First-principles data

Task: estimate the DFT-r2SCAN result for Ta3SiC4 (space group P-43m) (uniaxial [001] strain of +1%).
Answer: calculated energy gap 0.00 eV

Q: What does DFT-HSE06 give for MgZnSi2O6 (space group R3) (-3.6% uniaxial strain along [11-20], other dimensions held)?
A: The calculated energy gap is 7.00 eV.

Q: What does rev-vdW-DF2 give for AlBN2 (space group Pmmn)?
A: The calculated energy gap is 3.39 eV.

Q: What does GW (G0W0@PBE) give for trigonal Te (space group P3121) (+1.5% biaxial strain in the (10-10) plane)?
A: The calculated energy gap is 0.38 eV.
Experimentally, unstrained Te (hexagonal, P3121) has a band gap of 0.33 eV.

Q: What does DFT (LDA) give for ZnSiSb2 (space group P4/mmm) (keeping the ZnSiBi2 lattice)?
A: The calculated energy gap is 0.00 eV.

Q: What does HSEsol give for ordered Ba0.5Ca0.5ZrO3 (space group P4/mmm)?
A: The calculated energy gap is 4.73 eV.

Q: What does DFT-PBEsol give for Ca4PSbO (space group Cmcm) (Amm2 chemical order, 78% hetero-pairs)?
A: The calculated energy gap is 0.96 eV.

Task: estimate the HSE06@PBE result for zinc sulfide (ZnS) (space group P3m1).
Answer: calculated energy gap 3.17 eV
In the lab, ZnS (sphalerite, F-43m) shows a band gap of 3.54 eV (298 K).

Task: estimate the DFT (LDA) result for ScZnAlO4 (space group R3m) (-0.75% biaxial strain parallel to (0001)).
Answer: calculated energy gap 3.33 eV

Q: What does DFT-r2SCAN give for FeSi-type RuSi (space group P213) (+0.75% biaxial strain in the (001) plane)?
A: The calculated energy gap is 0.24 eV.
As measured, unstrained RuSi (P213) has a band gap of 0.31 eV (activated resistivity).

Task: estimate the DFT (LDA) result for ordered AlP0.5As0.5 (space group P-4m2) (under +3.6% shear between [100] and [001]).
Answer: calculated energy gap 1.07 eV

Task: estimate the rSCAN result for ordered W0.5Mo0.5OS (space group P-6m2) (under 6 GPa).
Answer: calculated energy gap 0.00 eV

Task: estimate the TASK result for hexagonal Na3Sb (space group P63/mmc) (at 1 GPa).
Answer: calculated energy gap 2.33 eV
As measured, Na3Sb (hexagonal, Na3As type, P63/mmc) has a band gap of 1.1 eV (n-type).

Task: estimate the HSEsol result for ordered Sn0.25Si0.75 (space group P3m1).
Answer: calculated energy gap 0.42 eV

Task: estimate the DFT-PBEsol result for a nanosheet of hafnium oxide (HfO2) (strained +2.4% along both in-plane axes).
Answer: calculated energy gap 4.70 eV

Task: estimate the GW (G0W0@PBE) result for zirconium diselenide (ZrSe2) (space group P42/nmc).
Answer: calculated energy gap 0.87 eV
Measurements on ZrSe2 (phase not stated) find a band gap of 1.2 eV (single crystal, 298 K, indirect, E perpendicular to c, optical transmission).

Task: estimate the LDA (VWN) result for Heusler Co2MnTi.
Answer: calculated energy gap 0.00 eV

Task: estimate the DFT-PBE result for RuNiGe2 (space group P21).
Answer: calculated energy gap 0.00 eV

Q: What does HSEsol give for ordered Mg0.5Zn0.5O (space group R-3m)?
A: The calculated energy gap is 4.01 eV.
In the lab, Mg0.5Zn0.5O (alloy, P63mc) shows a band gap of 4.5 eV (film).

Task: estimate the HSE06@PBE result for zinc-blende GaN (space group F-43m) (+3% biaxial strain in the (001) plane, other dimensions held).
Answer: calculated energy gap 2.46 eV
As measured, unstrained GaN (zincblende, F-43m) has a band gap of 3.3 eV (low temperature).

Q: What does DFT-HSE06 give for ordered Hf0.25Ti0.75O2 (space group Cmmm)?
A: The calculated energy gap is 3.52 eV.

Task: estimate the DFT-HSE06 result for a nanosheet of zinc oxide (ZnO).
Answer: calculated energy gap 2.21 eV

Q: What does HSE06@PBE give for strontium hydride fluoride (SrHF) (space group F-43m) (-1.5% biaxial strain parallel to (001))?
A: The calculated energy gap is 5.81 eV.

Q: What does HSE06@PBE give for ordered Zr0.75Hf0.25O2 (space group P-4m2) (-2% biaxial strain parallel to (001))?
A: The calculated energy gap is 6.28 eV.

Task: estimate the DFT-PBEsol result for AuAg3 (space group P63/mmc).
Answer: calculated energy gap 0.00 eV

Q: What does DFT-r2SCAN give for Rb2Pb2H5Br (space group P4/mmm) (remark: doubtful: so small a gap may close between the k-points)?
A: The calculated energy gap is 0.06 eV.

Q: What does DFT-HSE06 give for CdAl2Se4 (space group Fd-3m)?
A: The calculated energy gap is 2.23 eV.
In experiments on CdAl2Se4 (I-4), the band gap is 2.95 eV (single crystal, 295 K, transmittance and reflectance).

Q: What does DFT (LDA) give for ZrCuPb2 (space group P4/nmm) (+2.4% biaxial strain parallel to (001))?
A: The calculated energy gap is 0.00 eV.

Q: What does DFT-PBEsol give for Ta2TiC3 (space group C2/m)?
A: The calculated energy gap is 0.00 eV.

Q: What does HSEsol give for ordered In0.5Al0.5N (space group P3m1)?
A: The calculated energy gap is 2.05 eV.
Measurements on In0.5Al0.5N (alloy, wurtzite, P63mc) find an optical gap of 2.56 eV (film, sputtered on sapphire, degenerate n-type 10^20-10^21 cm-3, Burstein-Moss shifted).

Task: estimate the PBE0@PBE result for BiGaS3 (space group P21/m).
Answer: calculated energy gap 2.76 eV

Q: What does vdW-DF-cx give for ordered Hf0.5Ti0.5O2 (space group I-4m2) (under 10 GPa)?
A: The calculated energy gap is 2.16 eV.
When Hf0.5Ti0.5O2 (orthorhombic, Pbcn) is measured, the optical gap is 3.42 eV (film, as deposited, indirect allowed transition, XPS Hf:Ti 0.48:0.52, optical absorption).